Computed values

r2SCAN meta-GGA gives a (101)-oriented FPRaZn surface (P4/nmm) (film 7.6 angstroms in thickness) an ionization potential of 4.14 eV.
DFT (PBEsol) gives a (100)-oriented BaO3Sn2 surface (Imma) (film 9.2 angstroms in thickness) an ionization potential of 4.21 eV.
rVV10 gives a freestanding sheet of As2SeTe2 (R-3m) (2 layers thick) an ionization potential of 5.04 eV.
r2SCAN meta-GGA predicts that a freestanding sheet of Al2Br3P3Si2 (P31m) (4 layers thick) (remark: doubtful) has an ionization potential of 6.37 eV.
HSE06 hybrid DFT predicts that a (100)-oriented Bi2CaF8 surface (I4/mmm) (film 8.4 angstroms in thickness) has an ionization potential of 9.28 eV.
HLE16 gives a (11-20)-oriented GePb4Te5 surface (R-3m) (film 4.5 angstroms in thickness) an ionization potential of 5.83 eV.
MS0 predicts that the (001) surface of MgSi2O5 (Cmcm) (19.2 Å film) has an ionization potential of 7.48 eV.
r²SCAN+D3(BJ)-ATM gives a freestanding sheet of S2Zr (R-3m) (layer count 1) an ionization potential of 6.80 eV. When S2Zr (P-3m1) is measured, the ionisation energy is 6.9 eV (single crystal, (001) face, photoemission threshold).
DFT (PBEsol) predicts that Cr substituting for Mo in a sheet of MoTe2 (1 in 12) has an ionization potential of 4.91 eV.
HSE06@PBE predicts that a (100) slab of stishovite (O2Si) (film 10.5 angstroms in thickness) has an ionization potential of 9.96 eV. Measurements on O2Si (amorphous) find an ionisation energy of 9.4 eV.
vdW-DF gives the (11-20) surface of Cd5S4Se (R-3m) (3.8 Å film) an ionization potential of 5.35 eV.
r²SCAN+rVV10 gives a sheet of MgI2 (R-3m) (1 layer) an ionization potential of 6.73 eV.